Compound & Space group & Functional & Remark & Result & experiment \\
\hline
wurtzite-derived Mg₂PN₃ & - & GW (G0W0@r2SCAN) & - & theoretical direct band gap 6.60 eV; Z(VBM) 0.80; Z_CBM 0.83 & - \\
La₂Se₂S & Ibam & HSE06 hybrid DFT & - & theoretical direct band gap 0.99 eV; theoretical SOC-corrected band gap 0.95 eV & - \\
C₂H₈I₃NSn & Pna2₁ & HSE06 hybrid DFT & - & theoretical direct band gap 3.25 eV; theoretical SOC-corrected band gap 3.16 eV; theoretical smallest same-k valence-to-conduction gap with SOC 3.16 eV & - \\
low gallium albite (NaGaSi₃O₈) & - & HSE06 hybrid DFT & - & theoretical direct band gap 6.50 eV; theoretical SOC-corrected band gap 6.48 eV & - \\
Rb₂Li₂CaBr₆ & C2/m & HSE06 hybrid DFT & - & theoretical direct band gap 5.48 eV; theoretical SOC-corrected band gap 5.41 eV & - \\
PtS2Cl8 & P21/c & HSE06 hybrid DFT & - & theoretical direct band gap 3.01 eV; theoretical SOC-corrected band gap 2.98 eV; theoretical smallest same-k valence-to-conduction gap with SOC 3.01 eV & - \\
CaGe(PO4)2 & C2/c & HSE06 hybrid DFT & - & theoretical direct band gap 6.67 eV; theoretical SOC-corrected band gap 6.44 eV & - \\
OsBe₃ & I4/mmm & HSE06 hybrid DFT & - & theoretical direct band gap 1.84 eV; theoretical SOC-corrected band gap 0.65 eV; theoretical smallest same-k valence-to-conduction gap with SOC 1.72 eV & - \\
RbSeBr₃ & P1 & HSE06 hybrid DFT & - & theoretical direct band gap 2.74 eV; theoretical SOC-corrected band gap 2.66 eV & - \\
Dy(NO₃)₃ & P2₁/c & HSE06 hybrid DFT & 4f levels left out & theoretical direct band gap 5.35 eV & - \\
Na₂NdBiTe₄ & P2/m & r2SCAN+rVV10 & 4f levels left out & theoretical direct band gap 1.78 eV; theoretical SOC-corrected band gap 1.08 eV; theoretical smallest same-k valence-to-conduction gap with SOC 1.17 eV & - \\
Fe₄OF₇ & Cm & HSE06 hybrid DFT & - & theoretical direct band gap 3.05 eV & - \\
CsClF2 & Pnnm & HSE06 hybrid DFT & - & theoretical direct band gap 5.81 eV; theoretical SOC-corrected band gap 5.73 eV & - \\
lead zirconate titanate 50/50 & Cc & HSE06 hybrid DFT & - & theoretical direct band gap 3.84 eV; theoretical SOC-corrected band gap 3.59 eV; theoretical smallest same-k valence-to-conduction gap with SOC 3.59 eV & - \\
LiBC₂O₄F₂ & Cmcm & GW (G0W0@r2SCAN) & - & theoretical direct band gap 8.57 eV; Z(VBM) 0.82; Z_CBM 0.84 & - \\
GdScBr6 & C2 & HSE06 hybrid DFT & - & theoretical direct band gap 4.25 eV & - \\
Ca3WO6 & C2/m & HSE06 hybrid DFT & - & theoretical direct band gap 4.62 eV; theoretical SOC-corrected band gap 4.59 eV; theoretical smallest same-k valence-to-conduction gap with SOC 4.60 eV & Ca3WO6 (P21/c): band gap = 3.6 eV (powder, diffuse reflectance) \\
Pb₂Mn₂O₅ & Pnma & r2SCAN+U & - & theoretical direct band gap 0.60 eV; theoretical SOC-corrected band gap 0.49 eV & - \\
CsHgPu₂Cl₈ & P2/m & HSE06 hybrid DFT & - & theoretical direct band gap 0.16 eV & - \\
Li₂FeWO₆ & P1 & HSE06 hybrid DFT & - & theoretical direct band gap 1.46 eV; theoretical SOC-corrected band gap 1.31 eV & - \\
Ba₂Ir₇O₁₈ & P1̄ & HSE06 hybrid DFT & - & theoretical direct band gap 0.79 eV & - \\
CaBiO₃ & R3 & HSE06 hybrid DFT & - & theoretical direct band gap 3.02 eV; theoretical SOC-corrected band gap 2.81 eV; theoretical smallest same-k valence-to-conduction gap with SOC 3.01 eV & - \\
Sr3Zr2O7 & I4/mmm & GW (G0W0@r2SCAN) & - & theoretical direct band gap 5.74 eV; Z(VBM) 0.76; Z_CBM 0.83; theoretical SOC-corrected band gap 5.43 eV; theoretical smallest same-k valence-to-conduction gap with SOC 5.73 eV & - \\
C₃₄H₃₅N₃O₂ & P1 & HSE06 hybrid DFT & - & theoretical direct band gap 3.97 eV; theoretical SOC-corrected band gap 3.97 eV & - \\
C₆H₈CdCl₂N₂ & P2₁/m & r2SCAN+rVV10 & - & theoretical direct band gap 3.56 eV & - \\
CaZnAs & C2/m & HSE06 hybrid DFT & - & theoretical direct band gap 1.20 eV; theoretical SOC-corrected band gap 0.77 eV & - \\
NaCa₂HgF₈ & Pmmm & HSE06 hybrid DFT & - & theoretical direct band gap 1.27 eV; theoretical SOC-corrected band gap 1.29 eV & - \\
BaAl4O7 & Pnma & HSE06 hybrid DFT & - & theoretical direct band gap 5.54 eV; theoretical SOC-corrected band gap 5.55 eV & - \\
Mg₆SnO₈ & Fm3̄m & HSE06 hybrid DFT & - & theoretical direct band gap 5.57 eV; theoretical SOC-corrected band gap 5.57 eV; theoretical smallest same-k valence-to-conduction gap with SOC 5.57 eV & - \\
caesium antimony bromide & P3̄m1 & HSE06 hybrid DFT & - & theoretical direct band gap 2.38 eV; theoretical SOC-corrected band gap 2.24 eV; theoretical smallest same-k valence-to-conduction gap with SOC 2.27 eV & optical gap = 2.66 eV (powder, exciton absorption peak), optical gap = 2.5 eV (layered vacancy-ordered perovskite, powder, UV-vis reflectance) \\
CuScTe₂ & P3m1 & r2SCAN+rVV10 & - & theoretical direct band gap 0.92 eV; theoretical SOC-corrected band gap 0.15 eV & - \\
K₃GeTe₃ & C2/c & HSE06 hybrid DFT & - & theoretical direct band gap 2.01 eV; theoretical SOC-corrected band gap 1.87 eV; theoretical smallest same-k valence-to-conduction gap with SOC 1.90 eV & - \\